Simulation summary

1. Mg3STe2 in I-4m2: PBEsol ε(0) 7.9
2. NbRu2Al in P4/mmm: SevenNet-0 (machine-learned potential) min. optical phonon freq. at Γ (imag. as negative) 90.62 cm⁻¹
3. RhAgCu2 in P4/mmm, at the lattice parameters of NiAgCu2: r2SCAN min. optical phonon freq. at Γ (imag. as negative) 144.0 cm⁻¹
4. Cu4Br3Cl in P-43m: PBE+SOC (remark: doubtful: it includes the strain energy of another functional's geometry) energy of mixing ΔE_mix (reference states: CuBr and CuCl, both in space group F-43m) 2.356 meV/atom
5. wurtzite AlSb in P63mc: PBE volume 30.4 Å3/atom [lab value: AlSb (F-43m): volume 28.86 Å³/atom (diffraction)]
6. ScGaN2 in P3m1: PET-OMat-S (machine-learned potential) formation energy -1.06 eV per atom
7. c-boron phosphide: HSE06@PBE calculated energy gap 1.97 eV [lab value: band gap 2.0 eV (zinc blende)]
8. calcite (calcium carbonate), uniaxial strain ε = -1.5% along [0001]: PET-OMAD-S (machine-learned potential) volume 12.1 Å3/atom [lab value: unstrained CaCO3 (R-3c): volume 12.14 Å³/atom (diffraction)]
9. P-Ti3AlC: r2SCAN min. optical phonon freq. at Γ (imag. as negative) 223.0 cm⁻¹
10. Sr3PbTe4 in Pm-3m: PET-OMAD-S (machine-learned potential) (remark: doubtful: the cell and its end members may not have kept one structure) energy of mixing ΔE_mix (reference states: SrTe and PbTe, both in space group Fm-3m) 3.555 meV/atom
11. zinc-blende ZnS, uniaxial strain ε = +0.5% along [111]: Stillinger-Weber (force field) strain energy 0.098 meV/atom, uniaxial stress (tension positive) 0.260 GPa
12. zinc-blende CdTe in F-43m, +0.5% biaxial strain in the (001) plane: HSE06@PBE calculated smallest direct gap 1.421 eV [lab value: unstrained CdTe (F-43m): band gap 1.51 eV (single crystal, 300 K, optical absorption)]